Simulation summary

| crystal | space group | case | theory | cell volume per atom [Å3/atom] | expt. |
|---|---|---|---|---|---|
| trigonal ZrNiCuAl | P-3m1 | - | BEEF-vdW | 15.3 | - |
| orthorhombic RhPtZnCd | Pmmm | - | r²SCAN+D3(BJ)-ATM | 15.1 | - |
| hexagonal InCu | P63/mmc | under an applied pressure of 20 GPa | HSE06 | 16.0 | - |
| trigonal Sn2SiC | P3m1 | under uniaxial strain of +2% in the [0001] direction | mBEEF | 21.8 | - |
| cubic Cs2NaIrCl6 | Fm-3m | - | GGA-PBEsol | 26.6 | - |
| MnPt5 | Cmmm | -2% biaxial strain in the (010) plane | HSE06 | 14.9 | - |
| rhombohedral Si5C3 | R3m | under uniaxial strain of +1% in the [0001] direction | GGA-PBEsol | 12.2 | - |
| cubic ZrPtZnIn | F-43m | - | r²SCAN-L | 18.1 | - |
| tetragonal ScHfAg4 | P4/mmm | - | r²SCAN+SOC | 18.4 | - |
| tetragonal NaCl2 | I4/mmm | - | mBEEF | 27.6 | - |
| rhombohedral K2TlAsI6 | R3 | - | r²SCAN+D4 | 43.3 | - |
| rhombohedral Mg2LaTaSe6 | R-3 | - | r²SCAN | 26.0 | - |
| monoclinic Zr6In3CAs2 | Cm | - | optPBE-vdW | 21.7 | - |
| orthorhombic ZrSn3O8 | Pmmm | - | r²SCAN | 12.3 | - |
| monoclinic ZnN2F2 | C2/m | under an applied pressure of 0.5 GPa | LDA | 12.4 | - |
| tetragonal TaNbCu3Ru3 | P4mm | - | r²SCAN | 14.0 | - |
| orthorhombic CoPt2Cu | Pmmm | - | SevenNet-0 (machine-learned potential) | 13.9 | - |
| cubic InS | Fm-3m | - | optB88-vdW | 23.0 | InS (Pnnm): volume 23.29 Å³/atom (diffraction) |
| CdNbPt2 | P4/mmm | - | SevenNet-0 (machine-learned potential) | 17.5 | - |
| cubic Li3Ga | Fm-3m | under an applied pressure of 3 GPa | BEEF-vdW | 14.5 | - |
| KBiSe2 | R3m | at 3 GPa | LDA | 26.9 | KBiSe2 (R-3m) at ambient pressure: volume 30.22 Å³/atom (298 K, diffraction) |
| fcc Ca | - | under uniaxial strain of -1.5% in the [111] direction | r²SCAN | 42.7 | unstrained Ca (Fm-3m): volume 43.63 Å³/atom (299 K, diffraction) |
| tetragonal Sc2TaTi3Fe6 | I4mm | - | r²SCAN+rVV10 | 13.5 | - |
| cubic Zr2Rh6B | Fm-3m | - | r²SCAN+D3(BJ) | 14.1 | - |